First-principles data

| crystal | symmetry | system | functional | remark | result | lab value |
|---|---|---|---|---|---|---|
| NaLiIn2Te2 | P-3m1 | - | PBE | - | volumetric mass density 4.720 g/cm³; average nearest-neighbor distance 3.270 Å; a 5.477 Å; c 6.970 Å; avg. NN distance at the In site (3 neighbors) 3.163 Å | - |
| cubic strontium cobaltite | - | AFM, alternating (110) planes | PBE | - | magnetization M 0.00 μ_B/atom | SrCoO3 (cubic perovskite, Pm-3m): saturation moment per atom 0.5 μB |
| CoKO2 | I-42d | - | PET-OMat-S (machine-learned potential) | - | lowest optical-branch frequency at the BZ center (negative for an imaginary mode) -50.77 cm^-1 | - |
| SrPbSe2 | R-3m | - | MACE-MPA-0 (machine-learned potential) | - | cell volume per atom 31.0 Å3/atom | - |
| zinc-blende AlAs | F-43m | +4.5% shear strain between [110] and [001] | PBE | - | strain energy 7.728 meV atom⁻¹; τ 2.331 GPa | - |
| α-tantalum hemicarbide | P-3m1 | pressure: 15 GPa | PET-MAD-S 1.6 (machine-learned potential) | - | cell volume per atom 13.0 Å3/atom | Ta2C (P-3m1) at ambient pressure: volume 13.77 Å³/atom (293 K, diffraction) |
| Pd2Pt4Ge3 | Amm2 | - | optB88-vdW | - | near-Fermi-level density of states (DOS, window half-width ≈ 0.2 eV) 0.268 states/eV per atom | - |
| Pb2MnSr | I4/mmm | - | MACE-MPA-0 (machine-learned potential) | not the ground state | B_0 24 GPa | - |
| In2CN | R-3m | - | PET-OMat-S (machine-learned potential) | - | ΔH_f 0.88 eV/atom | - |
| wurtzite boron nitride | - | under biaxial strain of +1% in the (10-10) plane | PET-OMat-S (machine-learned potential) | without LO-TO splitting | ω_max(Γ) 1097 cm^-1 | unstrained BN (hexagonal, P63/mmc): highest zone-centre phonon 1370 cm⁻¹ (Lorentz oscillator parameters from literature infrared data) |
| In4Cu | I4/mmm | uniaxially strained by +3% along [001], zero transverse strain | PET-MAD-S 1.6 (machine-learned potential) | doubtful: it relaxed to a cell whose proportions differ from the given one's by over 8% | strain energy 2.724 meV atom⁻¹; uniaxial stress (tension positive) 1.289 GPa | - |
| HgMgS2 | R3m | under biaxial strain of -1.5% in the (0001) plane | r²SCAN | - | lowest optical-branch frequency at the BZ center (negative for an imaginary mode) 44.46 cm^-1 | - |
| WNb3 | R-3m | - | PBEsol | - | near-Fermi-level density of states (DOS, window half-width ≈ 0.2 eV) 1.088 states/eV per atom; average v_F 5.714 10⁵ m/s | - |
| GaIn2P3 | P3m1 | uniaxially strained by +1.5% along [0001], zero transverse strain | GFN1-xTB (tight binding) | - | strain energy 2.207 meV atom⁻¹; uniaxial stress (tension positive) 1.885 GPa | - |
| RbZn4As3 | P4/mmm | -1.5% biaxial strain in the (001) plane | LDA | - | cell volume per atom 20.6 Å3/atom | unstrained RbZn4As3 (P4/mmm): volume 22.52 Å³/atom (200 K, diffraction) |
| zinc silicon nitride | R3m | - | PBE+D3(BJ) | - | harmonic mean of the directional hole effective masses 0.575 mₑ; modulus of rigidity (Hill average) 91.85 GPa; Hill-averaged Young's modulus 235.5 GPa; C11 327.1 GPa; C12 115.8 GPa | - |
| molybdenum ditelluride | P2_1/m | under biaxial strain of +4.5% in the (001) plane | PBE+D3(BJ) | - | cell volume per atom 25.5 Å3/atom | unstrained MoTe2 (P63/mmc): volume 24.96 Å³/atom (diffraction) |
| NbTiHfN3 | I4mm | - | PET-OMat-S (machine-learned potential) | - | lowest optical-branch frequency at the BZ center (negative for an imaginary mode) 121.9 cm^-1 | - |
| ZB gallium arsenide | - | - | LDA | - | modulus of rigidity (Hill average) 45.93 GPa; Hill-averaged Young's modulus 114.3 GPa; C11 117.0 GPa; C12 53.25 GPa; C44 58.65 GPa | shear modulus 46.6 GPa, Young's modulus 119 GPa (single crystal), C11 118.8 GPa (single crystal, 300 K), C12 53.5 GPa (cubic, single crystal, 298 K), C44 59.4 GPa (at room temperature, on a single crystal) |
| MoNbN2 | P-3m1 | - | LDA | - | a 2.882 Å; c 11.16 Å; volumetric mass density 8.973 g/cm³; average nearest-neighbor distance 2.160 Å; shortest bond length from Mo to its first coordination sphere 2.153 Å; longest Mo bond length in the first coordination shell 2.166 Å | - |
| Mo4Se3Te5 | Pm | pressure: 8 GPa | r2SCAN+D3(BJ) | - | a 6.047 Å; lattice constant b 3.341 Å; c 12.54 Å; volumetric mass density 8.268 g/cm³; average nearest-neighbor distance 2.607 Å; shortest bond length from Se to its first coordination sphere 2.500 Å | - |
| V4C3N | Pm-3m | - | PBEsol | - | ΔH_f -0.70 eV/atom | - |
| VTi3O8 | P-4m2 | pressure: 2.5 GPa | RPBE | - | theoretical band gap E_g 0.00 eV | - |
| Janus PtSSe | - | under biaxial strain of +1.6% in the (0001) plane | PBE+D3(BJ) | - | cell volume per atom 18.5 Å3/atom | - |
| Co3Fe | Pmmm | - | WC | - | theoretical band gap E_g 0.00 eV | - |
| L12 lanthanum tristannide | Pm-3m | - | PBE | - | lowest optical-branch frequency at the BZ center (negative for an imaginary mode) 52.40 cm^-1 | - |
| Nb2AsP | Imm2 | biaxially strained by +1% in the (001) plane, cell otherwise fixed | PBE | doubtful | near-Fermi-level density of states (DOS, window half-width ≈ 0.2 eV) 0.187 states/eV per atom | - |
| Ni3PtSi4 | Cmc2_1 | - | rSCAN | - | near-Fermi-level density of states (DOS, window half-width ≈ 0.4 eV) 0.272 states/eV per atom | - |
| Ti2ZrBa3O9 | Pmm2 | -0.8% [010] uniaxial strain | PBEsol | - | cell volume per atom 13.4 Å3/atom | - |
| sphalerite (zinc sulfide) | - | - | revTPSS | - | theoretical band gap E_g 2.28 eV | band gap 3.6 eV (sphalerite) |
| Sn2Cu3Ag3 | Pmm2 | under +2.25% shear between [010] and [100] | PBE | - | average nearest-neighbor distance 2.787 Å; shortest bond length from Cu to its first coordination sphere 2.716 Å; longest Cu bond length in the first coordination shell 3.222 Å | - |
| Hf3CN2 | P-3m1 | +2% [0001] uniaxial strain | LDA | - | a 3.173 Å; c 7.942 Å; volumetric mass density 13.80 g/cm³; average nearest-neighbor distance 2.244 Å; shortest bond length from N to its first coordination sphere 2.238 Å; longest N bond length in the first coordination shell 2.292 Å | - |